Comparing methods with experiment: volume

Hg2P2Se6 (C2/c). Calculations give 25.48 Å³/atom with r²SCAN+rVV10, 26.97 Å³/atom with r2SCAN and 29.37 Å³/atom with PBE. Measurements give 25.06 Å³/atom (diffraction).

Sm3OsO7 (Cmcm). Calculations give 13.51 Å³/atom with r2SCAN. Experiment gives 13.45 Å³/atom (diffraction).

C9H6N2OS2 (P-1). Calculations give 11.11 Å³/atom with r²SCAN+rVV10. Experiment gives 11.80 Å³/atom (293 K, diffraction).

Ta2O5 (Pmmm). Calculations give 13.04 Å³/atom with r2SCAN. Experiment gives 12.73 Å³/atom (diffraction).

Th (Im-3m). Calculations give 32.46 Å³/atom with r2SCAN, 30.11 Å³/atom with LDA and 30.61 Å³/atom with PBEsol. In the lab it is 34.71 Å³/atom (diffraction).

Pb3(B3O7)(NO3) (Pnma). Calculations give 12.79 Å³/atom with LDA, 13.97 Å³/atom with PBE0 and 13.99 Å³/atom with HSE06. Experiment gives 13.46 Å³/atom (293 K, diffraction).

C12H9NOS2 (P21/c). Calculations give 10.64 Å³/atom with r²SCAN+rVV10, 9.749 Å³/atom with LDA and 10.72 Å³/atom with r²SCAN+D3(BJ). Experiment gives 11.04 Å³/atom (100 K, diffraction).

cubic K2ReBr6 (Fm-3m). Calculations give 33.37 Å³/atom with PBE. Experiment gives 31.65 Å³/atom (diffraction).